Calculations on Cu3 Ni1 O5 (P1) with r2SCAN+U yield a computed band gap of 0.00 eV.
Calculations on Al4 C7 Si4 (R-3m) with r²SCAN yield a volume of 10.8 Å^3/atom.
Calculations on Hg1 Te2 Th1 (Fm-3m) with HSE06 yield a computed band gap of 0.57 eV.
With r²SCAN, we obtain for Ga1 Ir1 (C2/m) (non-spin-polarized) a volume of 14.0 Å^3/atom. In the lab, Ga1 Ir1 (Pm-3m) shows a volume of 13.55 Å³/atom (diffraction).